DFT results

Crystal & Symmetry & System & Theory & Remark & Result & experiment \\
\hline
ordered Mg₀.₅Cd₀.₅In₀.₅Ga₁.₅O₄ & R3m, No. 160 & - & GGA-PBEsol & - & density ρ 6.028 g/cc; mean NN distance 2.023 Å; cell length a 6.057 Å; unit-cell parameter c 15.31 Å; average distance from the In site to its 6 nearest neighbors 2.156 Å & - \\
ordered In₀.₄Al₀.₆P₀.₄As₀.₆ & R3m, No. 160 & -0.5% (11-20) biaxial strain & MACE-MPA-0 (machine-learned potential) & - & E_strained − E_unstrained 0.510 meV/atom; mean biaxial stress (tension positive) -0.670 GPa & - \\
ordered Ta₀.₅Nb₀.₅Al₃ & P4/mmm, No. 123 & - & GGA-PBEsol & - & ΔEf -0.4 eV per atom & - \\
ZrCs₂I₆ & Fm-3m, No. 225 & (001) biaxial strain, ε∥ = +1.6%, ε⊥ = 0 & GGA-PBEsol & without LO-TO splitting & top zone-centre optical mode 181 cm^-1 & - \\
Ni₂RuIrSi₄ & Pm, No. 6 & - & PET-OMat-S (machine-learned potential) & - & V/N 13 Å³/atom & - \\
antifluorite Mg₂Ge & Fm-3m, No. 225 & P = 0.5 GPa & GGA-PBE & - & V/N 22 Å³/atom & - \\
cubic perovskite SrCoO3 & Pm-3m & - & PET-OMat-S (machine-learned potential) & - & V/N 12 Å³/atom & volume = 11.23 Å³/atom (diffraction) \\
B2 CoAl & Pm-3m & - & AM05 & - & V/N 11 Å³/atom & - \\
PtIrSi₂ & P2₁/m, No. 11 & -1.5% (001) biaxial strain & PET-OMAD-S (machine-learned potential) & - & E_strained − E_unstrained 7.190 meV/atom; mean biaxial stress (tension positive) -5.486 GPa & - \\
SnPbSTe & Pmm2, No. 25 & - & SCAN & doubtful: it includes the strain energy of another functional's geometry & ΔEf -0.3 eV per atom & - \\
Se & P3₁21, No. 152 & +1% (0001) biaxial strain & HSE & - & calculated lowest direct band-gap energy E_dir 1.310 eV & unstrained Se (P3221): smallest direct gap = 1.95 eV (at an unstated temperature) \\
ordered Ga₀.₄Al₀.₆P₀.₈As₀.₂ & R3m, No. 160 & - & GGA-PBE & - & cell length a 3.925 Å; unit-cell parameter c 48.09 Å; density ρ 3.254 g/cc; mean NN distance 2.392 Å & - \\
ordered LiTa₀.₅Nb₀.₅O₃ & R-3, No. 148 & - & GGA-PBE & - & CBM effective mass 0.60 m_0 & - \\
Zn₂PbSeTe₂ & Cm, No. 8 & - & r²SCAN & without LO-TO splitting & top zone-centre optical mode 199 cm^-1 & - \\
LaSbSc₂O₆ & R32, No. 155 & - & GGA-PBE & - & hole effective mass mh* harmonically averaged over directions 1.550 m_0 & - \\
CsRbGe2Br6 & Pm & - & r²SCAN & - & ΔEf -1.3 eV per atom & - \\
PtHfS₄ & P2/m, No. 10 & - & HSE06@PBE & - & calculated Eg 1.3 eV & - \\
Ag₂Ba₃ & R-3, No. 148 & -1% axial strain in the [11-20] direction & GGA-PBEsol & - & electronic density of states near the Fermi level (within about 0.4 eV) 0.909 states/eV per atom; E_strained − E_unstrained 0.285 meV/atom; longitudinal stress in uniaxial tension (+) or compression (−) -0.200 GPa & - \\
CuBi2S4 & - & sheet & r²SCAN & - & electronic density of states near the Fermi level (within about 0.2 eV) 0.519 states/eV per atom & - \\
VOF & P21/c & +0.5% uniaxial strain along [001] & GGA-PBEsol & - & electronic density of states near the Fermi level (within about 0.4 eV) 0.369 states/eV per atom; spin polarization ratio near the Fermi energy 99.56 %; highest spin magnetic moment among all atomic sites 1.907 Bohr magnetons; E_strained − E_unstrained 0.180 meV/atom; longitudinal stress in uniaxial tension (+) or compression (−) 1.265 GPa & - \\
TaLi₂AsO₆ & R-3, No. 148 & - & MACE-MPA-0 (machine-learned potential) & - & V/N 10 Å³/atom & - \\
SnSSe & P3m1 & - & rev-vdW-DF2 & - & V/N 25 Å³/atom & - \\
Nb₅TaTiN₇ & I4mm, No. 107 & P = 2 GPa & GGA-PBE & - & V/N 11 Å³/atom & - \\
CoFe & Amm2 & - & GGA-PBEsol & - & total magnetic moment per atom 2.1 μ_B/atom & Fe0.5Co0.5 (Pm-3m): saturation moment per atom = 2.42 μB (magnetization) \\